* WP$_2$ (I4/mmm): r²SCAN+D3(BJ) electronic DOS in a window of about ±0.2 eV centered on the Fermi energy 0.507 states/eV per atom, ⟨v$_F$⟩ 7.377 10⁵ m/s
* SrLaCuO4 (Cmmm), -0.8% biaxial strain in the (001) plane: r2SCAN longest La–X distance (X = first-shell neighbor) 2.736 Å, out-of-plane strain ε$_⊥$ for the (001) orientation 0.753 %
* Pb8S3Se5 (Pm), +0.8% biaxial strain in the (001) plane: rev-vdW-DF2 calculated direct band gap 0.400 eV
* α-SnO (P4/nmm), -1.2% biaxial strain in the (001) plane: PBE+D3 electronic DOS in a window of about ±0.2 eV centered on the Fermi energy 0.029 states/eV per atom, energy difference ΔE with respect to the unstrained lattice 2.655 meV atom⁻¹, avg. in-plane stress (+ = tension) -1.924 GPa
* HfN (P63/mmc), -1.5% biaxial strain in the (0001) plane: PBEsol energy difference ΔE with respect to the unstrained lattice 11.15 meV atom⁻¹, avg. in-plane stress (+ = tension) -10.02 GPa
* Cu$_2$Sc$_3$GaO$_8$ (R$\bar{3}$m), -1.5% biaxial strain in the (11-20) plane: r2SCAN average volume per atom 11.3 Å³/atom
* AlGa$_2$P$_2$As (Imm2): GFN1-xTB (tight binding) (remark: without LO-TO splitting) maximum zone-center phonon frequency (no LO-TO splitting) 388 1/cm
* InGaAlAs$_3$ (Cm): r2SCAN average volume per atom 24.6 Å³/atom
* delafossite CuInO2 (R-3m), +1% biaxial strain in the (0001) plane: PBE average volume per atom 14.3 Å³/atom; vs lab value: unstrained CuInO2 (R-3m): volume = 13.60 Å³/atom (diffraction)
* WMoS2Se2 (P-6m2): PET-OMat-S+D3(BJ) (machine-learned potential) lowest zone-center optical phonon frequency (negative if imaginary) 27.44 1/cm
* NaWO2 (R-3m): PBEsol electronic DOS in a window of about ±0.2 eV centered on the Fermi energy 0.213 states/eV per atom, ⟨v$_F$⟩ 7.109 10⁵ m/s
* ZrTi$_3$Ge$_4$Si$_4$ (C2), +0.5% uniaxial strain along [001]: PET-MAD-S 1.6 (machine-learned potential) energy difference ΔE with respect to the unstrained lattice 0.284 meV atom⁻¹, uniaxial stress σ (positive in tension) 1.204 GPa
* AgTe (Pnma): HSE06@PBE calculated direct band gap 0.788 eV; vs lab value: band gap = 0.73 eV (orthorhombic)
* VPO$_3$, two-dimensional crystal: r2SCAN (remark: doubtful) E$_{vac}$ − E$_{CBM}$ 4.90 eV
* ScGa$_3$N$_4$ (P$\bar{6}$m2), at 6 GPa: PBEsol calculated direct band gap 1.107 eV
* ReTi2WS8 (P-6m2), -0.8% biaxial strain in the (0001) plane: PBE+D3(BJ) (remark: doubtful) highest spin moment of any atom 0.367 Bohr magnetons
* CoZn$_3$O$_4$ (Pm): MACE-MPA-0 (machine-learned potential) average volume per atom 12.4 Å³/atom
* Hf$_4$TiC$_2$N$_3$ (R3m): PBEsol electronic DOS in a window of about ±0.2 eV centered on the Fermi energy 0.249 states/eV per atom
* GeSb$_2$Se$_4$, two-dimensional crystal, -0.75% biaxial strain in its plane: rev-vdW-DF2 (remark: doubtful) E$_{vac}$ − E$_{CBM}$ 4.85 eV
* stannite Cu$_2$CdSnSe$_4$, +0.5% biaxial strain in the (001) plane: PET-MAD-S 1.6 (machine-learned potential) energy difference ΔE with respect to the unstrained lattice 0.214 meV atom⁻¹, avg. in-plane stress (+ = tension) 0.277 GPa
* Pb$_3$Cd$_2$Se$_5$ (C2/m), -2% biaxial strain in the (001) plane: MACE-MPA-0 (machine-learned potential) average volume per atom 26.9 Å³/atom
* Re$_3$V$_3$Pt$_2$ (P$\bar{6}$m2): PBEsol average volume per atom 14.1 Å³/atom
* cubic perovskite KCdF$_3$: HSE06 calculated direct band gap 7.073 eV
* BaTiGe (P4/nmm): LDA (remark: doubtful: it includes the strain energy of another functional's geometry) formation energy from the elements -0.42 eV/atom